{"formula": "Ti3Mn2CuO", "sg": "Fd-3m", "case": "pair: Cu Mn", "xc": "a learned potential", "lowest two-atom swap energy from a machine-learned potential (MLIP-relaxed cells, no DFT relaxation) [eV]": -1.32, "ΔE of the lowest-energy other atomic arrangement vs. the reference crystal by machine-learning force field (minimal cells, or any cell if clearly more stable than the reference, MLFF-relaxed and not DFT-relaxed) [meV/atom]": -87}
{"formula": "orthorhombic SrRuO₄", "sg": "Pbcm, no. 57", "xc": "r²SCAN", "formation energy per atom [eV atom⁻¹]": -1.8}
{"formula": "triclinic Ni₂SiO₅", "sg": "P-1, no. 2", "xc": "r2SCAN+U", "remark": "the magnetic order is undecided", "maximum local magnetic moment [μ_B]": 1.16, "magnetization [T]": 0.30, "energetic preference for ferromagnetism over the lowest-lying alternative ordering [meV per magnetic atom]": 2}
{"formula": "orthorhombic Cu₂NbO₃", "sg": "Pca2₁, no. 29", "xc": "r²SCAN", "volume per atom [A^3/atom]": 12}
{"formula": "cubic KCuNiF₆(211) surface", "sg": "F-43m, no. 216", "xc": "r2SCAN+U", "remark": "may be polar", "γ_surf [J/m²]": 0.9}
{"formula": "orthorhombic YFeAl₂", "sg": "Cmcm, no. 63", "case": "double counting: fixed, bands: r2scan, kelvin: 600", "xc": "r2SCAN+DMFT at 600 K with a fixed double counting", "smaller of the magnetic-ion shares of the valence and conduction band edge states in DMFT, taken as 0 when no gap exists or a wide band sets it [%]": 0.00}
{"formula": "rhombohedral Ag₂GaIO₆", "sg": "R-3, no. 148", "xc": "r2SCAN+rVV10", "ρ [g/cm³]": 7.52, "ΔE vs. competing phases [meV/atom]": 123, "cohesive energy [eV atom⁻¹]": 3.45}
{"formula": "triclinic SnSe₇", "sg": "P-1, no. 2", "xc": "r2SCAN+rVV10", "formation energy per atom [eV atom⁻¹]": -0.1}
{"formula": "trigonal In₂VTe₄", "sg": "P-3m1, no. 164", "xc": "the RPA on the spins' coupling (on r2SCAN+U's orbitals)", "remark": "too small to rank the orders", "RPA energy difference ΔE = E(AFM) − E(FM) [meV per magnetic atom]": 0.0}
{"formula": "hexagonal LuScFe₈B₂", "sg": "P6/mmm, no. 191", "xc": "r²SCAN", "remark": "the magnetic order is undecided", "maximum local magnetic moment [μ_B]": 2.70, "magnetization [T]": 0.00, "spin polarization ratio at the Fermi energy (absolute value) [%]": 0.00, "energetic preference for ferromagnetism over the lowest-lying alternative ordering [meV per magnetic atom]": -6}
{"formula": "rhombohedral Ni₃Pt₂Cm₄Hf₅Ge₄As₂F₁₀", "sg": "R3m, no. 160", "xc": "HSE", "formation energy per atom [eV atom⁻¹]": -2.3}
{"formula": "orthorhombic BeSiN2", "sg": "Pna21", "xc": "derived from r2SCAN and from AFQMC on cohesion (with the RPA's size correction)", "volume-normalised AFQMC cohesive energy [eV/Å³]": 0.71}
{"formula": "alpha-Fe₂O₃(01-12) surface", "sg": "R-3c, no. 167", "xc": "r2SCAN+U", "γ_surf [J/m²]": 1.3, "expt.": "Fe2O3 (R-3c): mean surface energy 1.357 J/m²"}
{"formula": "cubic ordered Mg₀.₁₂₅Hg₀.₈₇₅Te", "sg": "F-43m, no. 216", "xc": "r2SCAN+rVV10", "calculated energy gap [eV]": 0.0}
{"formula": "monoclinic Sn₂SiO₆", "sg": "P2₁, no. 4", "xc": "r2SCAN+rVV10", "formation energy per atom [eV atom⁻¹]": -2.2}
{"formula": "tetragonal Al₂VO₄", "sg": "P4₁22, no. 91", "xc": "r²SCAN", "formation energy per atom [eV atom⁻¹]": -3.0}
{"formula": "orthorhombic LaMnNi₂", "sg": "Cmcm, no. 63", "xc": "r²SCAN", "remark": "the magnetic order is undecided", "magnetization M [Bohr magnetons per atom]": 1.1}
{"formula": "orthorhombic Ga₇Ge₂", "sg": "Cmce, no. 64", "xc": "r²SCAN", "ρ [g/cm³]": 5.97, "ΔE vs. competing phases [meV/atom]": 76, "cohesive energy [eV atom⁻¹]": 2.99, "D(EF) [per eV per atom]": 0.23}
{"formula": "rhombohedral NaBaTi₅OsO₁₄", "sg": "R3m, no. 160", "xc": "r2SCAN+U", "maximum local magnetic moment [μ_B]": 1.18, "magnetization [T]": 0.00, "energetic preference for ferromagnetism over the lowest-lying alternative ordering [meV per magnetic atom]": -133}
{"formula": "Sr4NiO5", "sg": "Cmcm", "xc": "r2SCAN+U", "ρ [g/cm³]": 5.12, "ΔE vs. competing phases [meV/atom]": 54}
{"formula": "orthorhombic Nb₆GaC₄", "sg": "Cmcm, no. 63", "xc": "PBEsol+DMFT at 600 K with a fixed double counting, paramagnetic", "energy gap from paramagnetic DMFT [eV]": 0.0, "mass renormalisation factor within DMFT": 1.10, "Sommerfeld coefficient γ per formula unit from DMFT [mJ/(mol K²)]": 11.6, "maximum DMFT instantaneous local moment √⟨m_z²⟩ [μ_B]": 1.68, "largest long-lived local moment along one axis in paramagnetic DMFT [μ_B]": 0.10}
{"formula": "Hf2O3Se", "sg": "Pnma", "xc": "r2SCAN+rVV10", "volume per atom [A^3/atom]": 14}
{"formula": "LiAlH4", "sg": "Pbcn", "xc": "r²SCAN", "first-stage gravimetric H₂ release capacity [%]": 5.31}
{"formula": "orthorhombic LaFeO₃", "xc": "HSE", "formation energy per atom [eV atom⁻¹]": -2.7, "expt.": "formation enthalpy -1351 kJ/mol (compiled experimental thermochemistry)"}